{"formula": "B3 zinc monoxide", "experimental value": "ZnO (P63mc): volume 11.90 Å³/atom (293 K, diffraction)", "xc": "r2SCAN", "volume per atom [Å^3/atom]": 11.8}
{"formula": "V5MgO10", "sg": "No. 1", "xc": "r2SCAN+U", "volume per atom [Å^3/atom]": 10.9}